crystal  symmetry  case  theory  volume [Å3/atom]  experimental value
orthorhombic AuAg2In3  Amm2  uniaxial [100] strain of -1%  SevenNet-0 (machine-learned potential)  21.5  -
Mg3Cd3Sb4  P-42m  at 1.5 GPa  PET-MAD-S 1.6 (machine-learned potential)  28.9  -
trigonal ordered In0.5Ga0.5As  P3m1  -0.5% (0001) biaxial strain  DFT-PBE  26.5  -
Al5NP3As  Cm  -  PET-OMat-S (machine-learned potential)  18.8  -
perovskite-type rubidium niobate  Amm2  -  PW91  14.1  volume 13.63 Å³/atom (300 K, diffraction)
Sr3LaTaAl3O12  Amm2  +1.6% uniaxial strain along [100]  MACE-MPA-0 (machine-learned potential)  11.9  -
orthorhombic HfSnO4  Cmmm  -  DFT-PBEsol  12.4  -
orthorhombic Fe3Co4Ni5  Pmmm  -  EAM (force field)  11.2  -